Calculated properties

DFT-PBEsol run on inverse perovskite Sm3InN finished: density of states within about 0.4 eV of the Fermi level = 3.840 states/eV per atom, spin polarisation near the Fermi level = 81.71 %, largest spin moment on one atom = 5.536 μB
DFT (LDA) run on WSSe (#160), two-dimensional (2D) nanosheet, number of layers: 2 (remark: doubtful) finished: electron affinity = 4.92 eV
DFT-PBEsol run on MoNi3 (Pmmn), (100) surface, 8.4 Å film finished: surface energy = 2.59 J/m²
DFT-PBEsol run on β-silicon carbide, (110) facet, film thickness: 20.0 Å, termination: H finished: theoretical band gap = 1.41 eV [measured: bulk SiC (3C, F-43m): band gap = 2.36 eV (approximate)]
WC run on PtPdSi2 (Pmn21), Sb substituting for Si (site 2 of 2), 25% Sb finished: density of states within about 0.4 eV of the Fermi level = 0.339 states/eV per atom
HSE06@PBE run on chalcopyrite LiInS2 (I-42d), Sb substituting for S, 6.25% Sb finished: theoretical gap between filled and empty levels = 1.025 eV, net spin moment of the cell = 1 μB, largest spin moment on one atom = 0.285 μB
DFT-PBEsol run on AgMg3 (P63/mmc), (0001) surface, 12.2 Å film finished: surface energy = 0.80 J/m²
rigid-ion Morse (force field) run on Zr2SnSiO8 (#119), (100) facet, 10.2 Å slab finished: surface energy = 1.29 J/m²
HSE06@PBE run on GaBP2 (#160) finished: theoretical smallest direct gap = 2.099 eV
DFT-PBE run on NbMoO4, sheet (remark: doubtful) finished: density of states within about 0.4 eV of the Fermi level = 0.314 states/eV per atom
DFT (LDA) run on zirconium tribromide (#193), neutral boron in an interstitial position, 24 atoms per supercell finished: density of states within about 0.4 eV of the Fermi level = 0.275 states/eV per atom
PBE+D3 run on ordered In0.5Ga0.5Se (#31), two-dimensional (2D) nanosheet, number of layers: 2 finished: theoretical band gap = 1.19 eV
revPBE run on HfSiSe (P4/nmm), (100) surface, 8.9 Å film finished: work function = 4.61 eV
DFT-PBE run on Ge7Si (R3), As substituting for Si, 1 in 4 (remark: doubtful: it includes the strain energy of another functional's geometry) finished: substitution energy = -0.13 eV
DFT-PBEsol run on cubic cadmium fluoride, (111) facet, 6.2 Å slab finished: electron affinity = 5.04 eV [measured: CdF2 (fluorite, Fm-3m): electron affinity = 4 eV (single crystal, photoemission yield)]
TPSS run on TaVTe5Se3 (#1) finished: net magnetic moment = 0.08 μB per atom
rev-vdW-DF2 run on SnZnTe2 (R3m) (remark: doubtful: the gap is so narrow that the bands may be inverted) finished: hole mass (harmonic mean over directions) = 0.258 m_e
DFT-PBE run on BaYCu2O5 (#123), cobalt at the copper position, 1 of 8 replaced finished: substitution energy = -1.39 eV
DFT-PBEsol run on Sn3SiS4Se4 (#1) finished: density = 4.122 g/cm³, mean distance to the nearest neighbour = 2.343 Å, lattice constant a = 6.340 Å, lattice constant b = 6.425 Å, lattice constant c = 8.296 Å, mean distance from Si to its 4 nearest neighbours = 2.173 Å
HSE06@PBE run on GaAlSb2 (Cm), (010) surface, 8.8 Å film finished: electron affinity = 3.73 eV
DFT-PBE run on CdSiNSb (#156), (11-20) facet, 9.8 Å slab finished: electron affinity = 4.05 eV
RPBE run on germanium telluride, (11-20) thin film, around 13 angstroms thick, outermost germanium swapped out for tin finished: electron affinity = 3.75 eV
DFT (LDA) run on InAlB2P4 (R3m) (remark: doubtful: the average over energy may be far from the value at the Fermi level itself, and can even change the other way) finished: density of states within about 0.4 eV of the Fermi level = 0.082 states/eV per atom
DFT (LDA) run on molybdenum (#229), (110) facet, 19.8 Å slab finished: density of states within about 0.2 eV of the Fermi level = 0.763 states/eV per atom
DFT-PBEsol run on Ga6P5As (#156) finished: lattice constant a = 3.872 Å, lattice constant c = 18.95 Å
HSEsol run on epsilon-iron monosilicide (remark: doubtful: the step to a band edge, which was taken from another method's bands, may not hold here) finished: theoretical smallest direct gap = 1.342 eV [measured: smallest direct gap = 0.08 eV (single crystal, 4.2 K, infrared reflectivity and THz spectroscopy)]
DFT (LDA) run on pyrite-type germanium dioxide, (001) facet, 4.8 Å slab (remark: doubtful: it includes the strain energy of another functional's geometry) finished: surface energy = 1.76 J/m²
RPBE run on HfMoAs4 (#8), (010) facet, 6.7 Å slab finished: theoretical band gap = 0.00 eV
vdW-DF-C09 run on HfSnO4 (#30), (010) facet, 9.8 Å slab finished: ionization potential = 7.59 eV
AM05 run on ordered Mg0.5Zn0.5Te (#115), gold at the zinc position, 1 of 8 replaced (remark: doubtful) finished: net spin moment of the cell = 0.000 μB, largest spin moment on one atom = 0.000 μB
SCAN run on GaAlNP (#156), (11-20) facet, 7.0 Å slab finished: electron affinity = 3.66 eV
DFT-PBEsol run on GaAl2As2P (#156), neutral arsenic on the aluminum site (next to 3 As and 1 P), 24-atom cell, chemical potentials of the pure elements finished: formation energy = 2.27 eV